Compound & Symmetry & System & Method & Remark & Volume [Å³/atom] & experimental value \\
\hline
monoclinic Pb$_{2}$SiGe$_{2}$ & Cm & +1% uniaxial strain along [100] & DFT (PBEsol) & - & 28.5 & - \\
tetragonal Ca$_{2}$Ni$_{4}$AgAs$_{3}$ & P$\bar{4}$m2 & - & DFT (r2SCAN) & - & 16.4 & - \\
trigonal SrY$_{2}$S$_{3}$ & P$\bar{3}$m1 & started as P-3m1 (form 2) & DFT (r2SCAN) & - & 22.9 & - \\
Mg5Cd & Amm2 & - & HSEsol & - & 21.8 & - \\
tetragonal ZrMn$_{2}$Zn$_{3}$ & P4/mmm & -3% biaxial strain in the (001) plane & PET-OMat-S (machine-learned potential) & - & 15.2 & - \\
rhombohedral HgS (mercury sulfide) & R3m & - & Stillinger-Weber (force field) & - & 25.1 & HgS (F-43m): volume 25.05 Å³/atom (diffraction) \\
monoclinic SnTiSSe$_{3}$ & Pm & - & optB86b-vdW & - & 23.7 & - \\
hexagonal AsS (arsenic monosulfide) & P6$_{3}$/mmc & - & rev-vdW-DF2 & - & 18.8 & AsS (P21/c): volume 24.90 Å³/atom (296 K, diffraction) \\
trigonal TiSn$_{3}$SSe$_{7}$ & P3m1 & -1.5% biaxial strain in the (0001) plane & HSE06+D3 & - & 24.7 & - \\
monoclinic Pt$_{2}$AuCu$_{2}$Pd$_{3}$ & C2/m & +1.2% uniaxial strain along [010] & EAM (force field) & - & 14.2 & - \\
hexagonal Cr$_{5}$Ge$_{3}$C & P6$_{3}$/mcm & -1.2% uniaxial strain along [0001] & PET-OMat-S (machine-learned potential) & - & 12.0 & - \\
hexagonal TiMoPbC & P6$_{3}$mc & - & r2SCAN+SOC & - & 15.5 & - \\
Ta4Pd4AgAu3 & C2 & - & DFT (PBEsol) & - & 15.9 & - \\
Na2Cd2PSb & R3m & - & DFT (PBEsol) & - & 24.3 & - \\
orthorhombic TaRuCuPt & Pmmm & - & DFT (r2SCAN) & - & 14.4 & - \\
rhombohedral La$_{2}$VNiO$_{6}$ & R$\bar{3}$ & - & PET-OMat-S (machine-learned potential) & not the ground state & 12.2 & - \\